In the lab, unstrained TiCo3 (Pm-3m) shows a = 3.612 Å (295 K). Calculations on L12 TiCo3 (ε_[111] = +1.6%, uniaxial) with GGA-PBEsol yield a unit-cell edge length a of 3.564 angstrom, a density of 8.245 g/cm^3, a mean nearest-neighbour (NN) spacing of 2.503 angstrom, a distance from titanium to the closest atom in its first coordination shell of 2.503 angstrom and a maximum distance from Ti to its first-shell neighbors of 2.536 angstrom. Calculations on VRh8 (I4/mmm) with r²SCAN yield a unit-cell edge length a of 8.050 angstrom, a c-axis length of 3.779 angstrom, a density of 11.86 g/cm^3 and a mean nearest-neighbour (NN) spacing of 2.633 angstrom. Calculations on MgAg2TiSe4 (I-4) with HSE yield a unit-cell edge length a of 6.037 angstrom, a c-axis length of 11.56 angstrom, a density of 4.762 g/cm^3 and a mean nearest-neighbour (NN) spacing of 2.488 angstrom. Measurements on ZnO (hexagonal, P63mc) find a density of 5606 kg/m³ (293 K). Calculations on ZnO (R3m) with r²SCAN yield a unit-cell edge length a of 3.236 angstrom, a c-axis length of 23.58 angstrom, a density of 5.687 g/cm^3 and a mean nearest-neighbour (NN) spacing of 1.976 angstrom.